Formula; Space group; Case; expt.; Method; Result
BiInGa2O6; P-3m1; -; -; LAK; directionally averaged hole effective mass (harmonic mean) 2.048 m₀
Co4Al3Fe; P4/mmm; -; -; EAM (force field); "polycrystalline shear modulus in the Voigt-Reuss-Hill approximation 47.47 GPa; Hill Young's modulus EH 126.4 GPa; c11 143.8 GPa; c12 107.9 GPa; c13 113.8 GPa; c33 173.1 GPa"
ordered Ta0.5Nb0.5As0.25P0.75; Cm; -; -; DFT (PBEsol); "shortest bond length from Nb to its first coordination sphere 2.520 Å; distance from Nb to its farthest first-shell neighbor 2.590 Å"
ordered Sc0.6Al0.4N; C2/m; +0.75% uniaxial strain parallel to [100]; -; DFT (PBEsol); "distance from Al to its farthest first-shell neighbor 2.222 Å; mean lateral strain ε_lat -0.138 %"
cubic GeTe; Fm-3m; -; volume 27.16 Å³/atom (diffraction); DFT (r2SCAN); volume 26 Å³/atom
2H-ZnS; -; +0.5% uniaxial strain parallel to [0001]; -; PET-OMAD-S (machine-learned potential); "E(ε) − E(0) 0.184 meV per atom; uniaxial tensile stress (negative in compression) 0.622 GPa"
ordered BeZn0.5Cd0.5O2; Pm; -1% uniaxial strain parallel to [100]; -; DFT (PBEsol); "unit cell dimension a 4.662 Å; lattice constant b 2.935 Å; c lattice constant 5.680 Å; mass density 5.551 g/cm³; average distance from each atom to its closest neighbor 1.745 Å; shortest bond length from Be to its first coordination sphere 1.573 Å"
Pb2SnSe3; P-3m1; at a pressure of 1 GPa; -; DFT (PBE); change in cell volume -2.010 %